crystal, symmetry, case, functional, calculated band gap [eV], experimental value
Al1 B1 N2, "R3m, rhombohedral", -, HSEsol+SOC, 4.37, -
In1 Nb1 O4, "Cmmm, orthorhombic", biaxially strained by +1.2% in the (010) plane, HSE06@PBE, 3.98, -
ZrTiSeS3O2, -, "sheet, +4% biaxial strain in its plane", HSE, 1.96, -
Br1 Se1, "Aea2, orthorhombic", biaxially strained by -0.8% in the (010) plane, HSE06@PBE, 1.51, -
GeSi3O8, Immm, +6.75% shear strain between [010] and [100], GW (G₀W₀@PBE), 6.52, -
Ba1 O6 Sr1 Ti2, "P4/mmm, tetragonal", +0.5% uniaxial strain parallel to [001], PBE0, 3.99, "Ba0.5Sr0.5TiO3 (alloy, Pm-3m): optical gap = 3.2 eV (film, spin-coated at 8000 rpm on Si(100), annealed 850 C, reflectance Tauc plot)"
ZrNCl, -, "sheet, -2.4% biaxial strain in its plane", revPBE, 2.10, -
Ga1 Sb3 Se4 Te2, -, "nanosheet, +3% in-plane biaxial strain", RPBE+D3, 0.48, -
PbTiO3, Amm2, -, PW91, 2.11, -
ordered GaAs₀.₇₅P₀.₂₅, "P4̄3m, cubic", -, DFT-LDA, 0.84, "GaAs0.75P0.25 (alloy, F-43m): band gap = 1.72 eV (film, photoluminescence)"
Al1 Ga2 P3, "C222₁, orthorhombic", -, HSE06@PBE, 2.31, -
Ga3 N2 Sb1, "P6₃mc, hexagonal", -, HSEsol, 0.00, -
cubic PbHfO₃, -, -, WC, 2.27, "PbHfO3 (perovskite, Pbam): band gap = 3.4 eV (optical measurement)"
zincblende GaP, "F4̄3m, cubic", -1% uniaxial strain parallel to [110], GW (G₀W₀@PBE), 1.97, unstrained GaP (F-43m): band gap = 2.2 eV
Ca2BiNbO6, Pmm2, -, DFT-LDA, 1.45, -
Cu1 In4, "C2/m, monoclinic", -, GGA-PBEsol, 0.00, -
Ag1 In1 Pt6, "P4/mmm, tetragonal", biaxially strained by +2% in the (110) plane, r²SCAN, 0.00, -
Ge1 N2 O1 Si1, "Cc, monoclinic", -1% uniaxial strain parallel to [010], GGA-PBEsol, 3.82, -
rocksalt VC, "Fm3̄m, cubic", biaxially strained by -1.6% in the (001) plane, GGA-PBEsol, 0.00, "unstrained VC (NaCl type, Fm-3m): band gap = 0 eV (a metal, no gap)"
Al4 Ni15 Ti1, "P4/mmm, tetragonal", "under biaxial strain of +1.5% in the (110) plane, other dimensions fixed", GGA-PBEsol, 0.00, -
La1 Rh5, "P6/mmm, hexagonal", using the LaCo₅ cell parameters, DFT-LDA, 0.00, -
HfO2, P42/nmc, -3% biaxial strain in the (110) plane, HSE06@PBE, 6.28, unstrained HfO2 (phase not stated): band gap = 5.8 eV
O3 Sr1 Ti1, "Amm2, orthorhombic", -, HSE03, 3.18, O3 Sr1 Ti1 (cubic perovskite): band gap = 3.25 eV (indirect)
Ba2 Hf3 O9 Sr1, "P4mm, tetragonal", using the Ba₂SrTi₃O₉ cell parameters, HSEsol, 5.05, -